Simulation summary

tetragonal BeSe (space group P4/nmm), under uniaxial strain of +1% in the [100] direction
functional: PET-OMAD-S+D3(BJ) (machine-learned potential)
remark: without LO-TO splitting
top optical phonon: 616 cm⁻¹
experiment: BeSe (F-43m): highest zone-centre phonon 501 cm⁻¹ (film, Raman scattering)

orthorhombic CaScGe₂ (space group Amm2)
functional: PBEsol
resistivity at 300 K: 36 μΩ cm

monoclinic ordered Sn₀.₅Ge₀.₅ (space group C2/m), 2 GPa
functional: HSE12
volume: 28 Å³ per atom

tetragonal YBiV₂O₈ (space group I4̄m2)
functional: r2SCAN
lowest optical phonon at the zone centre (negative if imaginary): 81.72 cm⁻¹
mean electronic relative permittivity: 4.658
long-wavelength refractive index (mean over directions): 2.158
birefringence (extraordinary less ordinary index): 0.253

hexagonal ZrMoSe₄ (space group P6̄m2)
functional: LDA
lowest optical phonon at the zone centre (negative if imaginary): 19.95 cm⁻¹

monoclinic Ca₃V₂O₈ (space group C2/m)
functional: TASK
theoretical smallest direct gap: 4.410 eV
experiment: Ca3V2O8 (R3c): optical gap 3.5 eV (fundamental absorption boundary, optical absorption)

hexagonal Ca₇Be (space group P6̄m2)
functional: LDA
density of states within about 0.4 eV of the Fermi level: 1.259 states/eV per atom

orthorhombic Cd₂Zn₃S₃Se₂ (space group Imm2), (010)-plane biaxial strain: +3%
functional: HSE06
theoretical band gap: 2.0 eV